DFT results

TiSi [Cmmm], +1% biaxial strain in the (010) plane, other dimensions held | DFT (PBE) (remark: without LO-TO splitting) | highest Γ-point phonon frequency 336 cm-1
Ag₂VNbO₆ [Fm3̄m] | r2SCAN meta-GGA | direction-averaged hole mass mh (harmonic mean) 1.576 m_0
ordered GaP₀.₂₅As₀.₇₅ [P3m1], at 3 GPa | GW (G₀W₀@PBE) | calculated lowest direct bandgap 1.339 eV [lab value: GaP0.25As0.75 (alloy, F-43m): band gap = 1.72 eV (film, photoluminescence)]
Li₂GeS₃ [Cc] | PBEsol+D3(BJ) | formation enthalpy -1.02 eV atom⁻¹
WSnS₃Se [P3m1] | r2SCAN meta-GGA | DOS within ~0.2 eV of EF 0.200 states/eV per atom
Mg₂Co₃Ni₃C₂ [P4̄m2] | DFT-LDA | DOS within ~0.2 eV of EF 0.609 states/eV per atom
CuS [P4₂/mmc], +0.5% uniaxial strain along [110] | MACE-MPA-0 (machine-learned potential) | energy difference ΔE with respect to the unstrained lattice 0.027 meV/atom | longitudinal stress in uniaxial tension (+) or compression (−) 0.102 GPa
KSrHfBiO₆ [P4₂/mmc] | LAK (remark: doubtful: it includes the strain energy of another functional's geometry) | relative energy E_rel (reference: F4̄3m ordering) 17.78 meV/atom
GeSc₄Te₇ [P3̄m1] | vdW-DF-cx | direction-averaged hole mass mh (harmonic mean) 0.364 m_0
Pt3NiAl4 [R3], +1% biaxial strain in the (0001) plane, other dimensions held | DFT (PBEsol) | calculated band gap 0.00 eV
AlBN2 [P3m1] | WC (remark: doubtful: it includes the strain energy of another functional's geometry) | formation enthalpy -1.05 eV atom⁻¹
ordered W₀.₂₅Mo₀.₇₅O₃ [Pm], +2.4% uniaxial strain along [100], other dimensions held | DFT (PBEsol) | electron effective mass 1.12 m_0
Pd₃Au₃Al₂ [R3̄m] | MACE-MPA-0 (machine-learned potential) | Hill shear modulus 12.30 GPa | E_Hill 35.50 GPa | single-crystal elastic constant C11 172.6 GPa | single-crystal elastic constant C12 140.0 GPa | single-crystal elastic constant C13 79.09 GPa | single-crystal elastic constant C33 96.96 GPa
ZrNbN₂ [P4/mmm] | rev-vdW-DF2 | cell volume per atom 11.4 A^3/atom
Sr₂HfSnO₆ [Fm3̄m] | DFT (PBE) | unit cell dimension a 8.253 Å | D_calc 6.717 g/cm³ | ⟨dNN⟩ 2.230 Å
cinnabar (HgS) [P3₂21] | rev-vdW-DF2 | unit cell dimension a 4.186 Å | lattice constant c 9.546 Å | D_calc 7.999 g/cm³ | ⟨dNN⟩ 2.421 Å [lab value: a = 4.149, c = 9.495 Å (α, cinnabar), density = 8.09 g/cm³ (vermilion)]